Calculated properties

InS [Pnnm] | PBE | b-axis length 10.69 angstrom | c lattice constant 3.990 angstrom; vs measured: a = 4.443, b = 10.642, c = 3.94 Å (diffraction, on the paper's own axes)